First-principles data

HfNi2Sb [P6_3/mmc, hexagonal] by Ziman's formula (on r2SCAN's electron-phonon coupling, with PBEsol's spin-orbit correction) → rise of the phonon-limited resistivity with temperature at 300 K in r2SCAN, with any correction for spin-orbit coupling 0.355 % per K
lithium zinc germanate [Pc, monoclinic] by r²SCAN → lattice thermal conductivity along a at 300 K by the Boltzmann equation in r2SCAN 15.22 W/(m K), lattice thermal conductivity along b at 300 K by the Boltzmann equation in r2SCAN 13.05 W/(m K), lattice thermal conductivity along c at 300 K by the Boltzmann equation in r2SCAN 13.18 W/(m K), free path beyond which half of the heat is carried at 300 K by the Boltzmann equation in r2SCAN 110.7 nm, mean lattice thermal conductivity with one isotope of each element at 300 K by the Boltzmann equation in r2SCAN 14.03 W/(m K), share of the heat-carrying phonons' scattering that is by four-phonon collisions at 300 K by the Boltzmann equation in r2SCAN 4.0 %
Ti2ZnMgO6 [R3, rhombohedral], temperature: 300 by HSE → lattice thermal conductivity along c at 300 K by the Boltzmann equation in HSE06 5.29 W/(m K)
ZnFe2 [I4/mmm, tetragonal] by r2SCAN+rVV10 → width of the hyperbolic range of photon energy 0.00 eV, chroma C* 2, lightness L* 78, redness a* 1, yellowness b* 2, least plasma energy over polarisations 6.56 eV
Sn3Te [P4/mmm, tetragonal] by r2SCAN+rVV10 → bulk modulus 52 GPa
ScCu3S3 [R-3, rhombohedral] by r²SCAN → static dielectric constant 20
NbMnLaSrO6 [Pc, monoclinic] by r²SCAN → lowest optical vibration at Γ 82 cm⁻¹
Y2C2Te [C2/c, monoclinic] by r²SCAN → shear modulus 39 GPa, Young's modulus 99 GPa
Sc2OSe2 [P2_1/c, monoclinic], temperature: 300 by r²SCAN → lattice thermal conductivity along c at 300 K by the Boltzmann equation in r2SCAN 3.67 W/(m K)
Co8Mn3Si5 [Pm-3m, cubic] by r²SCAN → computed band gap 0.0 eV
Al8SbAs7 [F-43m] by r2SCANh → static dielectric constant 10
Er3O4Cl [Cmcm, orthorhombic] by r²SCAN → formation energy -3.8 eV per atom
BeHg2Te3 [Cc, monoclinic] by r²SCAN → computed band gap 0.7 eV
Bi2Sr3O [Cmcm, orthorhombic] by r2SCAN+rVV10 → net magnetic moment 0.0 μB per atom
Y4Ga2O [I4/mmm] by r2SCAN, from the optical spectrum → plasma energy of the free electrons 1.62 eV
Al8Fe4Nb [I4/mmm, tetragonal] by GGA-PBEsol → mean spin polarisation of a current that phonons alone scatter 36 %, largest spin polarisation along any direction of a current that phonons alone scatter 39 %, size of the mean spin polarisation of a current that phonons alone scatter 36 %, phonon-limited resistivity at 300 K along the best direction 23.19 μΩ cm
barium trisulfide [P-42_1m, tetragonal] by HSE → computed band gap 2.5 eV [observed: BaS3 (P-421m): band gap = 2.51 eV (nanostructure, diffuse reflectance)]
HgP [Pa-3], temperature: 300 by r²SCAN → lattice thermal conductivity along c at 300 K by the Boltzmann equation in r2SCAN 1.48 W/(m K)
Mg2Dy5 [I4/mmm, tetragonal] by r²SCAN (remark: 4f moments left out; the magnetic order is undecided) → net magnetic moment 0.0 μB per atom
beta-tantalum oxynitride by r2SCAN+D4 → formation energy -2.2 eV per atom
wurtzite-stannite copper zinc germanium sulfide, temperature: 300 by HSE → lattice thermal conductivity along c at 300 K by the Boltzmann equation in HSE06 8.11 W/(m K)
Pb2Y (0 2 1) [Cmcm, orthorhombic] by r²SCAN → surface energy 0.7 J/m²
Pd5Te6 [C2/m, monoclinic] by r2SCAN+rVV10 → formation energy -0.3 eV per atom
InHg2AgS4 [Pmn2_1, orthorhombic] by a switching path (energies and Berry phases in r2SCAN) → ideal switching field 21.0 MV/cm